First-principles data

According to r²SCAN+rVV10, tetragonal Ga₂Ni₂Y (No. 139) has a spin polarization of the current (negative for minority spin) of 0.00 %, a r.m.s. velocity on the Fermi surface of 5.22 10⁵ m/s, a minimum directional plasma frequency of 4.84 eV, a resistivity–mean free path product of 11.6 10⁻¹⁶ Ω m², a best-axis ρλ product of 11.3 10⁻¹⁶ Ω m² and a resistivity–mean free path product along the least favorable axis of 12.1 10⁻¹⁶ Ω m².

At the r²SCAN+U level, orthorhombic V₂SrO₅ (No. 59) (temperature: 600) shows a 4-phonon to total scattering rate ratio τ_4ph⁻¹/τ_tot⁻¹ for heat-carrying modes (phonon BTE, r2SCAN+U, 600 K) of 11.7 % and a phonon mean free path at 50% cumulative lattice thermal conductivity at 600 K (BTE, r2SCAN+U) of 10.2 nm.

According to r2SCAN meta-GGA, tetragonal ThSiTe (No. 139) has a reflectance difference between polarizations at 555 nm of 8 points.

According to r²SCAN+rVV10, rhombohedral Ga₂Mg₃S₆ (No. 146) has a formation enthalpy of -1.2 eV per atom.

At the r²SCAN+D4 level, tetragonal CdBiO₂Br (No. 107) shows an average volume per atom of 19 Å3/atom.

At the HSE06 hybrid DFT level, monoclinic Rh₃Si₅ (No. 14) shows a calculated energy band gap of 0.9 eV.

At the r2SCAN meta-GGA level, hexagonal Co₃YB₂ (No. 191) shows a calculated density of 7.40 g cm⁻³, a decomposition energy ΔEd (compound minus competing phases) of 34 meV per atom, an atomisation energy per atom of 5.52 eV per atom and a DOS at the Fermi level of 0.32 per eV per atom.

At the strained cells' levels (r²SCAN, without spin-orbit coupling) level, tetragonal SnBeAg₂S₄ (No. 121) shows an electron DP constant of 3.8 eV.

As measured, TaSbO4 (Pnna) has a volume of 13.37 Å³/atom (diffraction). At the HSE06+D3 level, orthorhombic TaSbO₄ (No. 52) shows an average volume per atom of 13 Å3/atom.

According to DD-RSH-CAM with spin-orbit coupling, pyrite-type GeN₂ has a calculated energy by which the lowest direct gap exceeds the band gap with the DD-RSH-CAM functional of 0.52 eV.

According to isotropic Eliashberg theory in r²SCAN, orthorhombic AlY₂Ge₃ (No. 62) has a superconducting critical temperature Tc (isotropic Migdal–Eliashberg, r2SCAN, with any spin–orbit coupling correction) of 3.6 K.

At the r2SCAN meta-GGA level, tetragonal Mo₇Zr (No. 123) shows a net spin moment of 0.0 Bohr magnetons per atom.

According to r2SCAN meta-GGA, rhombohedral Ga₂Li₃ (No. 166) has a net spin moment of 0.0 Bohr magnetons per atom.

At the r²SCAN+rVV10 level, rhombohedral BeZn₃S₄ (No. 160) shows a bulk modulus B of 85 GPa.

According to r2SCAN meta-GGA, tetragonal SnAl₂Te (No. 122) has a formation enthalpy of -0.2 eV per atom.

According to r2SCAN meta-GGA, cubic Cr₂ZnTe₄ (No. 227) has a formation enthalpy of -0.5 eV per atom.

According to r2SCAN meta-GGA, rhombohedral CaHfB₂O₆ (No. 148) has a formation enthalpy of -3.2 eV per atom.

At the r²SCAN+rVV10 level, the (001) surface of NaNd(CO3)2 (Pmc21) shows a surface energy of 0.8 J m⁻².

According to a thermal average over PBEsol's bands (fitted to HSE06's, with spin-orbit coupling), stannite GaZn₂CuSe₄ (No. 121) has a conductivity effective mass of holes from the HSE06 band structure of 0.777 m_e.

At the r2SCAN meta-GGA level, tetragonal SnMg₂SiN₄ (No. 121) shows a net spin moment of 0.0 Bohr magnetons per atom.

According to r2SCAN meta-GGA, the (011) surface of CaAg2 (Imma) has a work function φ of 3.0 eV.

According to r²SCANh, rhombohedral Ba₂NH (No. 166) has an ε_inf of 5.51, a lowest optical phonon frequency at Γ of 62 cm^-1 and a highest zone-centre vibrational frequency including the LO shift of 814 cm^-1.

Measurements on KCaCO3F (P-6m2) find a volume of 14.34 Å³/atom (295 K, diffraction). According to r2SCAN meta-GGA, hexagonal KCaCO₃F (No. 187) has an average volume per atom of 14 Å3/atom.

According to TASK, Ca2Ge (Pnma) has a calculated energy difference ΔEg between the smallest direct and fundamental band gaps in TASK of 0.00 eV.